MgLuNO [P4/mmm] by TM => electron effective mass 0.19 m0
Mg5Se3Te2 [Imm2] by MS0 => heat of formation -1.2 eV atom⁻¹
Cu2IrMg [P4/mmm] by DFT-PBEsol => elastic constant C13 149.6 GPa, elastic constant C33 201.6 GPa, elastic constant C44 117.0 GPa, isotropic Poisson ratio (VRH) 0.325, vL (polycrystal) 4.807 km/s, polycrystalline shear wave velocity 2.450 km/s
Ni2Ag2SnSb [P4mm] by OFR2 => atomic volume 17 Å^3/atom
BaCa2As2 [P-3m1], on the lattice of BaCa2P2 by DFT-HSE06 => calculated bandgap 2.1 eV
BaLaAgS3 [Cmcm], +3% uniaxial strain along [001] by DD-RSH-CAM => calculated Eg (direct) 3.473 eV
VNbC2 [P-6m2] by DFT-HSE06 => heat of formation -0.4 eV atom⁻¹
SrCaTi2O6 [Imm2] by DFT-r2SCAN => atomic volume 12 Å^3/atom
Sc3Pd2Ga [P4/mmm] by DFT-PBEsol (remark: without LO-TO splitting) => highest phonon wavenumber at q = 0 (without LO–TO splitting) 267 cm-1
Hg3Mg2Zn2Se7 [P1] by DFT (LDA) (remark: doubtful: it includes the strain energy of another functional's geometry) => heat of formation -0.6 eV atom⁻¹
AgInGa4S4Se4 [P-42m] by DFT-r2SCAN => heat of formation -0.7 eV atom⁻¹
MoPtNi2 [I4/mmm] by DFT (LDA) => calculated bandgap 0.0 eV
ScSbSe [I4/mmm] by DFT-HSE06 => calculated bandgap 0.0 eV
Li2CdSnTe3Se [Cm] by HISS (remark: doubtful) => electron effective mass 0.26 m0
BeZnTeSe [P1] by r2SCAN+D3(BJ)-ATM+SOC => atomic volume 22 Å^3/atom
GaN [R3m] by DFT-r2SCAN => heat of formation -0.7 eV atom⁻¹; vs experimental value: GaN (P63mc): formation enthalpy -100 kJ/mol